Simulation summary

According to r2SCAN meta-GGA, TaFe4Si (Cmc2_1, #36) has a bulk modulus of 205 GPa.

At the r2SCAN meta-GGA level, BaSrZrO4 (P-1, #2) shows a formation energy of -3.39 eV/atom.

In experiments on NiO (Fm-3m), the band gap is 3.55 eV (dip-coated, fired at 400 C). According to HSE06 hybrid DFT, NiO (P6_3/mmc, #194) has a computed band gap of 4.46 eV.

According to spin-polarised G0W0@HSE06 (with r2SCAN+U's spin-orbit coupling added), MnF3 (C2/c, #15) (start: HSE06) has a band gap by G0W0 from HSE06 with spin-orbit coupling of 4.20 eV, a splitting of the conduction edge between the spins by G0W0 from HSE06 with spin-orbit coupling of 2.36 eV and a margin from the conduction edge up to the lowest empty d level by G0W0 from HSE06 with spin-orbit coupling of 0.00 eV.

At the r2SCAN meta-GGA level, Ta9B16N25 (P3, #143) shows a formation energy of -1.10 eV/atom.

According to r2SCAN meta-GGA, NbSiO4 (Pnma, #62) has a formation energy of -2.83 eV/atom.

As measured, NaSbF6 (Fm-3m) has a formation enthalpy of -2060 kJ/mol, or -2.669 eV/atom (298 K). At the r2SCAN meta-GGA level, NaSbF6 (Ia-3, #206) shows a formation energy of -2.71 eV/atom.

Experimentally, AgAlO2 (P63/mmc) has a volume of 11.09 Å³/atom (diffraction). According to r2SCAN meta-GGA, AgAlO2 (I-4m2, #119) has a volume of 13.6 Å³/atom.

As measured, CeVO4 (I41/amd) has a band gap of 1.8 eV (powder, diffuse reflectance). At the HSE06 hybrid DFT level, CeVO4 (P2_1/m, #11) shows a computed band gap of 1.48 eV.

According to r2SCAN+U, CaAg2VO4 (P-1, #2) has a computed least direct gap of 0.92 eV.

At the r2SCAN meta-GGA level, YFeSiO5 (C2/c, #15) shows a density of 4.66 g/cm³, an energy above competing phases of 43 meV/atom and a cohesive energy of 6.35 eV/atom.

According to r2SCAN+U, FrFe2Cl7 (P21/m) has a volume of 28.0 Å³/atom.